Hf2Zr2SSe7 (P3m1, #156) by HSE06+D3(BJ) → calculated widest gap in the density of states around EF 1.055 eV, calculated energy gap between occupied and unoccupied states 1.055 eV
orthorhombic BaTiO3, neutral missing oxygen atom (v(O)) (next to 2 Ti), simulation box of 30 atoms by r²SCAN (remark: doubtful: the moment doesn't fit the electron count, so bands are partly filled on this k-mesh) → calculated widest gap in the density of states around EF 1.877 eV, calculated energy gap between occupied and unoccupied states 0.000 eV; vs expt.: undoped BaTiO3 (P4mm): band gap = 3.2 eV
Sc2In3AlN6 (P2/m), O substituting for N (next to 2 Al, 3 In and 1 Sc), 1 in 12 by HSE → calculated widest gap in the density of states around EF 1.363 eV, calculated energy gap between occupied and unoccupied states 0.000 eV
ScAlTiO5 (Cmc2_1, #36), sulfur at the oxygen position (S(O)) (site 4 of 5), 1 out of 30 by DD-RSH-CAM → calculated widest gap in the density of states around EF 5.359 eV, calculated energy gap between occupied and unoccupied states 5.359 eV
ScInAl2N4 (P3m1), neutral Al vacancy (site 1 of 4), 48-atom cell by HSE (remark: doubtful: the cell, or its vacuum, may be too small for this result) → calculated widest gap in the density of states around EF 0.892 eV, calculated energy gap between occupied and unoccupied states 0.203 eV
HfSnO4 (P-421m), neutral H interstitial, 24-atom cell by HSE → calculated widest gap in the density of states around EF 4.210 eV, calculated energy gap between occupied and unoccupied states 0.000 eV
In2Ga3P4As (Cm, #8) by HSE → calculated widest gap in the density of states around EF 1.635 eV, calculated energy gap between occupied and unoccupied states 1.635 eV
ScZn3InO6 (R3m), Cd substituting for In, 1 in 4 by HSE → calculated widest gap in the density of states around EF 2.399 eV, calculated energy gap between occupied and unoccupied states 0.000 eV, total spin moment per cell 1 μ_B, maximum atom-resolved spin moment 0.152 μ_B